Simulation summary

TbZn3 (space group Pnma) was studied in DFT-r2SCAN, where its calculated bandgap equals 0.00 eV.
SrCaCr2O8 (space group C2/m) was studied in DD-PBE0, where its calculated bandgap equals 5.45 eV.
Within DFT-PBEsol, YScAgZn (space group F-43m) is found to have a calculated bandgap of 0.00 eV.
Within DFT-r2SCAN, the (001) surface plane of Ni2Al5 (space group C2/c) (16.5 Å thick) is found to have a calculated bandgap of 0.00 eV.
Within HSEsol, the (001) surface plane of Ti2MoGe2Si4 (space group C222) (13.1 Å thick) is found to have a calculated bandgap of 0.00 eV.
The (101) surface plane of TiCuSn4 (space group P4/mcc) (4.2 Å thick) was studied in DFT-HSE06, where its calculated bandgap equals 0.00 eV.
Experimentally, bulk Cd2ZnSe3 (alloy, P63mc) has a band gap of 1.99 eV (295 K, photoluminescence). The (11-20) surface plane of Cd2ZnSe3 (space group P3m1) (4.2 Å thick) was studied in DFT-HSE06, where its calculated bandgap equals 2.93 eV.
The (11-20) surface plane of Ir3Pt (space group R-3m) (5.5 Å thick) was studied in HSE03, where its calculated bandgap equals 0.00 eV.
CsLiS (space group P21/m) was studied in AM05, where its calculated bandgap equals 2.32 eV.
Within HSE12s, the (010) surface of NiCu5Al6 (space group Cmmm) (12.3 Å film) is found to have a calculated bandgap of 0.00 eV.
Within DFT-PBEsol, Mo2P3As (space group Cm) is found to have a calculated bandgap of 0.00 eV.
The (010) surface plane of BaIrP (space group Cmce) (7.7 Å thick) was studied in r2SCAN+rVV10, where its calculated bandgap equals 0.00 eV.